{"compound": "hafnium zirconium nitride (HfZr2N3)", "space_group": "Cm, no. 8", "system": "+2.4% uniaxial strain parallel to [001]", "method": "PET-OMAD-S (machine-learned potential)", "volume [Å3/atom]": 12}
{"compound": "tungsten iridium oxide (WIrO4)", "space_group": "Pmmm, no. 47", "method": "MACE-MPA-0 (machine-learned potential)", "remark": "doubtful: it relaxed to a cell whose proportions differ from the given one's by over 8%", "volume [Å3/atom]": 12}
{"compound": "Hf2W intermetallic", "space_group": "Fmmm, no. 69", "method": "MACE-MPA-0 (machine-learned potential)", "volume [Å3/atom]": 20}
{"compound": "Al2Ga2P3As", "space_group": "Amm2, no. 38", "system": "+2.4% uniaxial strain parallel to [010]", "method": "PBEsol+D3", "volume [Å3/atom]": 21}
{"compound": "KCo2In9 intermetallic", "space_group": "P6/mmm, no. 191", "system": "at p = 0.5 GPa", "method": "vdW-DF", "volume [Å3/atom]": 26, "expt.": "KCo2In9 (P6/mmm) at ambient pressure: volume = 23.63 Å³/atom (293 K, diffraction)"}
{"compound": "Ge2STe", "space_group": "Pm, no. 6", "system": "+0.8% equibiaxial strain in (100)", "method": "DFT-PBE", "volume [Å3/atom]": 26}
{"compound": "B2AlP2As", "space_group": "P3m1", "system": "-1.2% uniaxial strain along [0001]", "method": "DFT-PBEsol", "volume [Å3/atom]": 15}
{"compound": "MnCu2Al Heusler alloy", "space_group": "Fm-3m", "method": "DFT-PBEsol", "volume [Å3/atom]": 12, "expt.": "volume = 13.17 Å³/atom (diffraction)"}
{"compound": "HfMoV2O8", "space_group": "P2", "method": "PET-OMat-S (machine-learned potential)", "volume [Å3/atom]": 13}
{"compound": "MoSeTe", "space_group": "P-6m2, no. 187", "system": "+1.2% equibiaxial strain in (0001)", "method": "DFT (LDA)", "volume [Å3/atom]": 22}
{"compound": "TiZrLi4Si2O10", "space_group": "P4mm, no. 99", "system": "+1.2% equibiaxial strain in (001)", "method": "rigid-ion Morse (force field)", "volume [Å3/atom]": 11}
{"compound": "rocksalt HfN", "space_group": "Fm-3m, no. 225", "method": "DFT-PBE", "volume [Å3/atom]": 12, "expt.": "volume = 11.53 Å³/atom (diffraction)"}